MgZnAs2 in P21/c by r²SCAN+rVV10 => density 4.85 g/cm³, cohesive energy 2.78 eV/atom
reidite (zirconium silicate) in I41/a by r²SCAN => computed band gap 4.75 eV; vs measured: ZrSiO4 (phase not stated): band gap 6.5 eV
sodium hydrosulfide in P4/nmm by vdW-DF-cx => formation energy -0.67 eV per atom; vs measured: NaSH (R-3m): formation enthalpy -237.23 kJ/mol (298 K)
rock salt tin telluride in Fm-3m by r²SCAN+rVV10 => shear modulus 32 GPa, Young's modulus 78 GPa; vs measured: shear modulus 20.8 GPa (isotropic average of measured elastic constants), Young's modulus 51.2 GPa (ultrasonic pulse echo)